DFT results

TaCuZn₂ [#123] was studied in HSE, where its softest optical mode frequency at q = 0 (negative if unstable) equals 110.8 cm⁻¹.
ScTiNbAu [#99] was studied in GGA-PBEsol, where its softest optical mode frequency at q = 0 (negative if unstable) equals 110.2 cm⁻¹.
Within PET-OMAD-S (machine-learned potential), In3AlSbN3 [Pmm2] is found to have a softest optical mode frequency at q = 0 (negative if unstable) of 72.54 cm⁻¹.
Within GGA-PBEsol, Sr₂LuWO₆ [#12] is found to have a softest optical mode frequency at q = 0 (negative if unstable) of 69.46 cm⁻¹.
Within r²SCAN, KScTe₂ [#194] (using the RbScTe₂ cell parameters) is found to have a softest optical mode frequency at q = 0 (negative if unstable) of 26.21 cm⁻¹, a mean electronic dielectric constant ε_∞ of 6.859 and a n_∞ (orientational average) of 2.619.
Within HSE, YCuAl₅ [#123] is found to have a softest optical mode frequency at q = 0 (negative if unstable) of 135.2 cm⁻¹.
Th3P4-type trizirconium tetranitride was studied in Hartree-Fock, where its softest optical mode frequency at q = 0 (negative if unstable) equals 97.61 cm⁻¹.
Within PET-OMat-S (machine-learned potential), WAlO₄ [#65] (-4.5% axial strain in the [001] direction) (remark: doubtful: it relaxed to a cell whose proportions differ from the given one's by over 8%) is found to have a softest optical mode frequency at q = 0 (negative if unstable) of 197.1 cm⁻¹.
Fe3Al [Fm-3m] was studied in PET-OMat-S (machine-learned potential), where its softest optical mode frequency at q = 0 (negative if unstable) equals 200.3 cm⁻¹.
Experimentally, unstrained ZnS (F-43m) has a thermal conductivity of 27 W/(m K) (300 K). Experimentally, unstrained ZnS (cubic, F-43m) has a thermal conductivity of 0.27 W/(cm K) (300 K). Experimentally, unstrained ZnS (wurtzite, P63mc) has a thermal conductivity of 27 W/(m K) (in the basal plane). Within GGA-PBEsol, wurtzite zinc(II) sulfide [#186] ((101̄0) in-plane biaxial strain of +2%) is found to have a softest optical mode frequency at q = 0 (negative if unstable) of 72.51 cm⁻¹, an average κ_L at 300 K of 35.05 W/mK, a lattice thermal conductivity κ_⊥ (normal to c) at 300 K of 34.13 W/mK, a c-axis lattice thermal conductivity at 300 K of 36.90 W/mK and a κ_l,avg (300 K, no isotope scattering) of 38.44 W/mK.
Sc4Pd3PtBi4 [P-43m] (on the lattice of Gd4Pd3PtBi4) was studied in r²SCAN, where its softest optical mode frequency at q = 0 (negative if unstable) equals 58.92 cm⁻¹.
LaPdGa₂Si [#44] was studied in GGA-PBEsol, where its softest optical mode frequency at q = 0 (negative if unstable) equals 48.63 cm⁻¹, its λ_ep equals 0.347 and its electron MFP at 300 K equals 8.493 nm.
Within GGA-PBEsol, KLaTi₂O₆ [#12] (+1% axial strain in the [010] direction) is found to have a softest optical mode frequency at q = 0 (negative if unstable) of 32.78 cm⁻¹, a mean electronic dielectric constant ε_∞ of 3.752 and a n_∞ (orientational average) of 1.937.
Ag₂MnSiS₃Se [#8] was studied in MACE-MPA-0 (machine-learned potential), where its softest optical mode frequency at q = 0 (negative if unstable) equals 40.73 cm⁻¹.
In₅Ga₂Sb₃As₄ [#160] (-3.6% uniaxial deformation along [0001], cell otherwise fixed) was studied in GGA-PBEsol, where its softest optical mode frequency at q = 0 (negative if unstable) equals 19.94 cm⁻¹.
Hf₃Mg₂ [#166] was studied in vdW-DF-C09, where its softest optical mode frequency at q = 0 (negative if unstable) equals 83.16 cm⁻¹.
Ti₂Ta₂C₃ [#12] was studied in PET-OMat-S (machine-learned potential), where its softest optical mode frequency at q = 0 (negative if unstable) equals 144.0 cm⁻¹.
Within GGA-PBEsol, α-titanium [#194] (+3% shear, axes [112̄0] and [11̄00]) is found to have a softest optical mode frequency at q = 0 (negative if unstable) of 125.0 cm⁻¹.
Measurements on unstrained Lu (P63/mmc) find an electron–phonon coupling constant of 0.31. hexagonal close-packed lutecium ((112̄0) in-plane biaxial strain of +3%) was studied in GGA-PBEsol, where its softest optical mode frequency at q = 0 (negative if unstable) equals 67.06 cm⁻¹, its λ_ep equals 0.598 and its electron MFP at 300 K equals 2.384 nm.
hexagonal close-packed ruthenium metal (-1.5% axial strain in the [0001] direction) was studied in HSE, where its softest optical mode frequency at q = 0 (negative if unstable) equals 221.5 cm⁻¹.
CuAg₂Al [#139] (using the CuAg₂In cell parameters) was studied in GGA-PBEsol, where its softest optical mode frequency at q = 0 (negative if unstable) equals 51.44 cm⁻¹.
Experiment gives unstrained GaN (hexagonal, P63mc) an electronic permittivity of 5.35 (298 K). Experiment gives unstrained GaN (wurtzite, P63mc) a refractive index of 2.4 (at 555 nm, 300 K). wurtzite gallium(III) nitride [#186] (under biaxial strain of +3% in the (101̄0) plane, other dimensions fixed) was studied in GGA-PBEsol, where its softest optical mode frequency at q = 0 (negative if unstable) equals 136.8 cm⁻¹, its mean electronic dielectric constant ε_∞ equals 6.316 and its n_∞ (orientational average) equals 2.513.
Within GGA-PBEsol, CaMg2NBi [P4/mmm] is found to have a softest optical mode frequency at q = 0 (negative if unstable) of 81.87 cm⁻¹, a reflectivity at 589 nm of 41.96 %, a 589 nm refractive index of 4.211, an imaginary part of the refractive index at 589 nm of 1.367, a 193 nm refractive index of 1.287 and an imaginary part of the refractive index at 193 nm of 2.146.
Within GGA-PBEsol, Ca₄PCl₅ [#12] (+1% axial strain in the [100] direction) is found to have a softest optical mode frequency at q = 0 (negative if unstable) of 56.38 cm⁻¹, a mean electronic dielectric constant ε_∞ of 3.635 and a n_∞ (orientational average) of 1.907.